Simulation summary

Formula	Symmetry	Case	Functional	V/N [Å3/atom]	measured
Cs₂PdTe₂	Immm, orthorhombic	-	SevenNet-l3i5+D3(BJ) (machine-learned potential)	37.6	-
CaCdCu₄O₆	Pmm2, orthorhombic	-	PET-MAD-S 1.6 (machine-learned potential)	12.0	-
Ag₄Ge₂S₄TeSe	Cm, monoclinic	-	DFT (r2SCAN)	24.3	-
CaIn2O4	I4/mmm	-	SCAN	13.0	-
MgLa₂Co₂	Cmmm, orthorhombic	spins ferromagnetic	DFT-PBEsol	22.8	-
CsKCa₂As₂	P4mm, tetragonal	-	hybrid DFT (HSE06)	35.7	-
WSi2	Pnma	+1.6% biaxial strain in the (001) plane	DFT (r2SCAN)	14.5	unstrained WSi2 (I4/mmm): volume 13.48 Å³/atom (diffraction)
Al4CN2O	I-42m	-	mBEEF	10.7	-
MgNbVO₆	Cm, monoclinic	-	DFT-PBEsol	11.6	-
Ta2MoS5Se	Cm	-	HSE06+D3(BJ)	17.9	-
Cs2KBiBr6	Fm-3m	-	DFT (r2SCAN)	42.1	-
carbon ditelluride (CTe₂)	Pbcn, orthorhombic	-	HSE06+D3	38.6	-
MgSc3Se	Cmcm	-	DFT-PBEsol	22.9	-
W3RuS4	P-1	-	MACE-MPA-0 (machine-learned potential)	16.1	-
PbGe₃Te₄	Pm-3m, cubic	-	MACE-MPA-0 (machine-learned potential)	29.5	-
YPd₂Pb₂	I4/mmm, tetragonal	-	DFT-PBEsol	23.2	-
C₄H₅BrN₂O	P-1, triclinic	-	r²SCAN+rVV10	10.7	volume 11.53 Å³/atom (293 K, diffraction)
Sr4N2BrI	R-3m	-	DFT (r2SCAN)	25.9	-
Pb₅S₂SeTe₂	I4mm, tetragonal	-	DFT-PBEsol	29.8	-
C9H5N	P-1	at 1 GPa	rVV10	10.1	C9H5N (P-1) at ambient pressure: volume 11.28 Å³/atom (120 K, diffraction)
C₂As₂F₁₂N₂Te₄	P2₁/c, monoclinic	at 2 GPa	HSE06+D3	17.2	-
InAl₃SbAs₃	P3m1, trigonal	-	PBE0	25.7	-
V₂RhCo	P4/mmm, tetragonal	-	hybrid DFT (HSE06)	12.2	-
Y₄Po₃Te	Pm-3m, cubic	-	MS2	30.3	-